DFT results

Compound, Symmetry, System, Method, Cell volume per atom [Å³/atom], observed
tetragonal Cd2SeTe, #115, -, PET-OMAD-S (machine-learned potential), 31.1, -
cubic MgCu2, #227, under an applied pressure of 15 GPa, PBE, 12.9, MgCu2 (Fd-3m) at ambient pressure: volume 14.42 Å³/atom (diffraction)
NiCu2Ti, F-43m, -, PBEsol, 12.1, -
CoRu3Si4, Pm, -1.5% uniaxial strain along [100], CHGNet 0.3.0 (machine-learned potential), 13.1, -
cubic CoSi, #216, -, GFN1-xTB (tight binding), 17.4, -
orthorhombic HfO2, #29, under biaxial strain of -2% in the (001) plane, SevenNet-0 (machine-learned potential), 10.9, unstrained HfO2 (P21/c): volume 11.53 Å³/atom (diffraction)
rhombohedral InGaSe2, #160, -, PBE+D3(BJ), 26.7, -
hexagonal Ru2IrNi, #187, -, PET-OMat-S (machine-learned potential), 13.4, -